Computed values

With PBE+U, we obtain for Eu3Ir4Ge16 in I4/mmm, No. 139 a volume of 20.9 Å³ per atom. Calculations on W3MoSe6Te2 in P3m1 (+1.5% biaxial strain in the (0001) plane, other dimensions held) with PBE+D3(BJ) yield a mean distance to the nearest neighbour of 2.579 Å, a shortest distance from W to its first shell of neighbours of 2.549 Å and a longest distance from W to its first shell of neighbours of 2.716 Å. With GGA-PBE, we obtain for Li3Cl2Br in P-6m2, No. 187 (remark: doubtful: the cell is unstable against strain in DFT) an elastic constant C11 of 53.92 GPa, an elastic constant C12 of 25.88 GPa, an elastic constant C13 of 8.83 GPa, an elastic constant C33 of 77.07 GPa and an elastic constant C44 of -244.9 GPa. Calculations on Si7C in Amm2 with MS2 yield a density of states within about 0.2 eV of the Fermi level of 0.040 states/eV per atom. Calculations on B2CoNi in P4/mmm, No. 123 with GGA-PBE yield a lowest optical phonon at the zone centre (negative if imaginary) of -87.01 cm⁻¹. Calculations on NaCO2 in P21/c (-1% uniaxial strain along [010]) with GGA-PBEsol yield a longest distance from Na to its first shell of neighbours of 2.533 Å and a mean transverse strain of 0.428 %. With PW91, we obtain for VNiGe2Si2 in F222, No. 22 a density of states within about 0.2 eV of the Fermi level of 0.810 states/eV per atom. With GGA-PBEsol, we obtain for MgZnSnO4 in Imma, No. 74 ((001) biaxial strain, ε = +0.8%) an energy relative to the unstrained cell of 0.571 meV/atom and a mean in-plane stress, positive in tension of 1.128 GPa. With PBE+D3(BJ), we obtain for Hf2SSe2Te in P3m1, No. 156 ((0001) biaxial strain, ε = -1.2%) a density of states within about 0.2 eV of the Fermi level of 0.218 states/eV per atom, an energy relative to the unstrained cell of 3.129 meV/atom and a mean in-plane stress, positive in tension of -1.661 GPa. Calculations on BePbF4 in Pnma with rev-vdW-DF2 yield an electron effective mass of 0.80 electron masses. Calculations on NiAsSe in P2_13, No. 198 (under 4 GPa pressure) with GGA-PBE yield a lattice constant a of 5.808 Å, a density of 7.208 g/cm³, a mean distance to the nearest neighbour of 2.405 Å, a shortest distance from As to its first shell of neighbours of 2.394 Å, a longest distance from As to its first shell of neighbours of 2.484 Å and a change in volume of -3.556 %. Experimentally, NiAsSe (P213) at ambient pressure has a = 5.847 Å (diffraction). Experimentally, NiAsSe (jolliffeite, Pa-3) at ambient pressure has a density of 7.1 g/cm³ (calculated from X-ray cell). Calculations on In4GaP4As in Cm, No. 8 ((001) biaxial strain, ε = +1%) with GGA-PBEsol yield a lattice constant a of 21.66 Å, a lattice constant b of 4.160 Å, a lattice constant c of 5.766 Å, a density of 4.833 g/cm³, a mean distance to the nearest neighbour of 2.490 Å and a shortest distance from As to its first shell of neighbours of 2.602 Å. Calculations on ZrTiN2 in R-3m with LDA yield a density of states within about 0.2 eV of the Fermi level of 0.381 states/eV per atom and a mean Fermi velocity of 6.992 10⁵ m/s. Calculations on Co3PtGeSi3 in R3 (-1.2% biaxial strain in the (0001) plane) with GGA-PBE yield a lattice constant a of 6.385 Å, a lattice constant c of 8.184 Å, a density of 9.116 g/cm³, a mean distance to the nearest neighbour of 2.374 Å, a shortest distance from Co to its first shell of neighbours of 2.358 Å and a longest distance from Co to its first shell of neighbours of 2.891 Å. Calculations on InAl3O6 in R-3, No. 148 with LDA yield a hole mass (harmonic mean over directions) of 1.922 m_e. Calculations on a nanosheet of BiSb3Se2Te4 with GGA-PBE yield a lattice constant a of 4.257 Å, a lattice constant b of 7.387 Å, a mean distance to the nearest neighbour of 3.000 Å and a height between the outermost atoms of 7.165 Å. With LDA, we obtain for GaAl7P8 in Pm, No. 6 (ε_[010] = +2%, uniaxial) a calculated band gap of 1.48 eV. Calculations on YLuAl2O6 in R3, No. 146 with HSE06@PBE yield a calculated smallest direct gap of 7.083 eV. Calculations on Si8C5Ge3 in Pm, No. 6 with SevenNet-l3i5 (machine-learned potential) yield a shear modulus (Hill average) of 51.58 GPa, a Young's modulus (Hill average) of 136.1 GPa, a Poisson's ratio (Hill average) of 0.319, a longitudinal speed of sound in a polycrystal of 7.203 km/s, a transverse speed of sound in a polycrystal of 3.713 km/s and an elastic Debye temperature of 514.3 K. With PBE+D3(BJ), we obtain for Pt4ZrSe10 in P-3m1, No. 164 a volume of 20.8 Å³ per atom. With WC, we obtain for CdHgZn3S5 in R3m, No. 160 ((0001) biaxial strain, ε = +0.8%) a hole mass (harmonic mean over directions) of 0.348 m_e, an energy relative to the unstrained cell of 0.948 meV/atom and a mean in-plane stress, positive in tension of 0.875 GPa. With GGA-PBEsol, we obtain for SnGe5 in Imm2, No. 44 a volume of 24.7 Å³ per atom. With SevenNet-0 (machine-learned potential), we obtain for CoNiSi4 in P4/mmm (+1.5% uniaxial strain along [100], other dimensions held) an energy relative to the unstrained cell of 1.703 meV/atom and a uniaxial stress, positive in tension of 2.764 GPa. Calculations on BaSrRu2O6 in Amm2, No. 38 with MACE-MPA-0 (machine-learned potential) yield a shear modulus (Hill average) of 63.92 GPa and a Young's modulus (Hill average) of 167.1 GPa. Calculations on FePt2Ni in P4/mmm (-2.4% uniaxial strain along [001]) with GGA-PBE yield a mean transverse strain of 0.837 %. With PBE+D3, we obtain for Si2GeC in Cm, No. 8 (under 4 GPa pressure) a density of states within about 0.2 eV of the Fermi level of 0.135 states/eV per atom. Calculations on GeSi11 in P-4m2 (+3.6% biaxial strain in the (001) plane, other dimensions held) with revPBE yield an electron effective mass of 0.29 electron masses. With GW (G0W0 from PBE), we obtain for wurtzite magnesium telluride in P6_3mc, No. 186 ((0001) plane strained biaxially by +2%, remaining dimensions unchanged) a calculated smallest direct gap of 3.296 eV. In experiments on unstrained MgTe (β, wurtzite, P63mc), the band gap is 3.49 eV (direct). With GGA-PBE, we obtain for V6PtSi in Pm-3, No. 200 ((001) biaxial strain, ε = -2.25%) a volume of 13.1 Å³ per atom. Calculations on Rb2SnI6 (rubidium hexaiodostannate) in Fm-3m, No. 225 with GGA-PBEsol yield a calculated band gap of 0.00 eV. With GGA-PBEsol, we obtain for TiTaNb5N7 in I4mm, No. 107 a density of states within about 0.4 eV of the Fermi level of 0.448 states/eV per atom. Calculations on Ga5AlN6 in P3m1, No. 156 ((10-10) biaxial strain, ε = -2.4%) with r²SCAN yield a static dielectric constant of 9.2.